Simulation summary

crystal; space group; case; method; remark; result; experiment
AuMn2NiO4; Pmmm; -; MACE-MPA-0 (machine-learned potential); without LO-TO splitting; highest optical phonon frequency at Γ 532 cm-1; -
PtCd2; Fm-3m; -; PBE; -; elastic constant C44 16.54 GPa; -
cadmium monosulfide; P6_3/mmc; +2% strain applied along the [11-20] axis; GW (G0W0@PBE); -; theoretical bandgap 1.4 eV; unstrained CdS (wurtzite, P63mc): band gap 2.41 eV (300 K)
indium(II) sulfide; P6_3/mmc; -; LDA; without LO-TO splitting; highest optical phonon frequency at Γ 299 cm-1; InS (Pnnm): highest zone-centre phonon 317.6 cm⁻¹ (single crystal, 300 K, Raman scattering)